DFT results

Compound  Space group  Functional  Bulk modulus B [GPa]  experiment
Al3PAsSb  Cm, monoclinic  PBEsol  68  -
HfTiMnPd  P4mm  MACE-MPA-0 (machine-learned potential)  118  -
SrBaAgBi  F-43m  PET-OMAD-S (machine-learned potential)  31  -
BaMgCu  P-6m2, hexagonal  PET-OMAD-S (machine-learned potential)  29  -
NaGeSb  R3m, rhombohedral  N12  28  -
ZnGaAl  F-43m, cubic  HSE06  64  -
Ca2Pd3Zn  R-3m, rhombohedral  PBEsol  96  -
AlAsO4 (aluminum arsenate)  F-43m, cubic  PET-OMat-S (machine-learned potential)  105  AlAsO4 (low-quartz type, P3121): bulk modulus 36 GPa (single crystal, single-crystal X-ray diffraction in diamond-anvil cell)
Sc3Ru2Au  P4/mmm  PBEsol  144  -
WS (tungsten monosulfide)  P-6m2, hexagonal  PBEsol  240  -
ZrNiAl  P63/mmc, hexagonal  EAM (force field)  117  -
NbWSSe3  P3m1, trigonal  rVV10  51  -